Experiment gives CeMoO4Cl (Pc) a volume of 15.71 Å³/atom (297 K, diffraction). With r2SCAN+U, we obtain for CeMoO₄Cl (Pc) a mean atomic volume of 16 Å³/atom.

Calculations on La₂Rh₃CuSn₄ (P4̄m2) with DFT-r2SCAN yield a 3d orbital population per Cu atom (occupied states) of 9.7, a Cu 3d-band center vs. EF (occupied states) of -3.18 eV, a 5s orbital population per Sn atom (occupied states) of 1.3, a Sn 5s-band center vs. EF (occupied states) of -7.79 eV, a 5p orbital population per Sn atom (occupied states) of 2.7 and a Sn 5p-band center vs. EF (occupied states) of -2.90 eV.

With DFT-r2SCAN, we obtain for Sr₂Pt₄Zn₃In (P4̄m2) an imaginary part of the interband dielectric function at 0.5 eV of 50, an imaginary part of the interband dielectric function at 0.75 eV of 47, an imaginary part of the interband dielectric function at 1 eV of 40, an imaginary part of the interband dielectric function at 1.25 eV of 35, an imaginary part of the interband dielectric function at 1.5 eV of 25 and an imaginary part of the interband dielectric function at 2 eV of 16.

With r2SCAN+rVV10, we obtain for C₆H₅IN₂O₂ (P1̄) a C11 of 22.6 GPa, a C12 of 9.1 GPa, a C13 of 19.0 GPa, a C22 of 17.9 GPa, a C23 of 8.0 GPa and a C33 of 41.7 GPa.

With DFT-r2SCAN, we obtain for LaYSeS (R3m) an abs. cross section per particle volume (small sphere in water, 400–700 nm) of 44 μm²/μm³ and an abs. cross section per particle volume (small sphere in water, 700–1350 nm) of 7.4 μm²/μm³.

With DFT-HSE06, we obtain for Hf7ZrO16 (I-4m2) a theoretical band gap including spin-orbit coupling of 6.23 eV.

Calculations on Sr₂FeRhO₆ (Fm3̄m) with r2SCAN+U yield a shear modulus of 91.7 GPa, a Young's modulus of 234 GPa, a Poisson's ratio (μ) of 0.27, a ρ of 5.92 g/cm^3, a bulk modulus (K) of 172 GPa and a universal elastic anisotropy index of 0.01.

Calculations on Sr₂Cu₁₂Zn₅ (R3̄m) with DFT-r2SCAN yield a ρλ figure of merit along the worst transport axis of 13.9 ×10⁻¹⁶ Ω m².

Calculations on Ag₂UO₂(PO₄)₂ (C2/m) with DFT-r2SCAN yield a 3p orbital population per P atom (occupied states) of 1.0, a phosphorus 3p band centre (filled states only, valence band top at zero) of -5.52 eV, a 2p orbital population per O atom (occupied states) of 4.8 and an oxygen 2p band centre (filled states only, valence band top at zero) of -3.30 eV.

With r2SCAN+rVV10, we obtain for CsMgAuSe₂ (Cmme) a VB1–VB2 splitting of 0.15 eV.

With DFT-r2SCAN, we obtain for Zr2TiNi3PdAs4 (Pm) an electric field gradient Vzz at Ti of -1.87 ×10²¹ V/m², an EFG asymmetry (Ti) of 0.44, an unsigned quadrupole coupling constant (QCC) of Ti of 11.2 MHz and a highest pure quadrupole resonance frequency of titanium of 2.34 MHz.

Calculations on CdZn4Se5 (I-4m2) with DFT-r2SCAN yield a B0 of 62 GPa.

With DFT-r2SCAN, we obtain for Be₄B₆O₁₂S (I4̄3m) an electric field gradient Vzz at S of 0.00 ×10²¹ V/m².

With DFT-r2SCAN, we obtain for Mn₂Ni₃Ge (R3̄m) a real permittivity ε′ at 633 nm of -2.5 and an optical dielectric constant (imaginary part, 633 nm) of 22.

With DFT-r2SCAN, we obtain for TlBO₂ (P4₁) a ratio of bulk modulus to shear modulus of 1.62, a longitudinal wave velocity of 2.51 km/s, a transverse speed of sound of 1.46 km/s, a vm of 1.62 km/s, a Debye temperature (ΘD) of 191 K and a theoretical minimum κL of 0.47 W/mK.

Calculations on Ta4NiAl (P4/mcc) with DFT-r2SCAN yield a C11 of 335 GPa, a C12 of 156 GPa, a C13 of 116 GPa, a C33 of 390 GPa, a C44 of 122 GPa and a C66 of 126 GPa.